Computed values

In2GaAlS6 (R3) by DFT-PBEsol → cell volume per atom 19.7 Å^3/atom
SrHg$_2$As$_2$ (I4/mmm, tetragonal) by PET-OMat-S (machine-learned potential) → cell volume per atom 26.4 Å^3/atom
antifluorite Mg$_2$Sn (Fm$\bar{3}$m, cubic), at 2 GPa by DFT-PBEsol → a-axis lattice constant 6.649 Å, density 3.782 g/cc, ⟨d$_{NN}$⟩ 2.879 Å, shortest Sn–neighbor distance in the first coordination shell 2.879 Å, distance from Sn to its farthest first-shell neighbor 2.879 Å, change in cell volume -4.087 %; vs experiment: Mg2Sn (Fm-3m) at ambient pressure: density 3.53 g/cm³ (298 K); Mg2Sn (antifluorite, Fm-3m) at ambient pressure: a = 6.765 Å (298 K)
ScBN2 (P-6m2) by rVV10 → cell volume per atom 14.8 Å^3/atom
ordered HfS$_{1.2}$Se$_{0.8}$ (P$\bar{3}$m1, trigonal), ordered P$\bar{3}$m1 structure with 20% unlike-atom pairs by optB88-vdW (remark: doubtful: it includes the strain energy of another functional's geometry) → energy per atom referenced to the P3m1 atomic arrangement -0.067 meV per atom
antiperovskite La3InN (Pm-3m), -2% biaxial strain in the (001) plane by optB88-vdW → cell volume per atom 26.8 Å^3/atom; vs experiment: unstrained La3InN (Pm-3m): volume 26.96 Å³/atom (diffraction)
r-BN (R3m) by GFN1-xTB (tight binding) → bulk modulus B$_0$ 126 GPa; vs experiment: bulk modulus 33.4 GPa (rhombohedral, energy-dispersive XRD)
Mn$_6$InSb (P$\bar{6}$m2, hexagonal), opposite spins on successive (0001) layers by PW91 → magnetization M 0.02 Bohr magnetons per atom
ZnSnO$_2$ (P4mm, tetragonal) by PBE+D3(BJ) (remark: doubtful: the cell is unstable against strain in DFT) → C$_{11}$ 90.55 GPa, C$_{12}$ 83.88 GPa, C$_{13}$ 9.70 GPa, C$_{33}$ 20.60 GPa, C$_{44}$ -5.15 GPa
ScAlTe2H2 (Pmm2) by SevenNet-l3i5 (machine-learned potential) (remark: without LO-TO splitting) → highest-frequency Γ mode without LO–TO splitting 1839 1/cm
Na$_2$TaNbO$_6$ (Pm, monoclinic) by MACE-MPA-0 (machine-learned potential) (remark: doubtful; without LO-TO splitting) → highest-frequency Γ mode without LO–TO splitting 881 1/cm
Hf$_2$ZrSnS$_8$ (P2/m, monoclinic), +3.6% equibiaxial strain in (001) by DFT-r2SCAN (remark: doubtful: so small a gap may close between the k-points) → calculated band gap 0.07 eV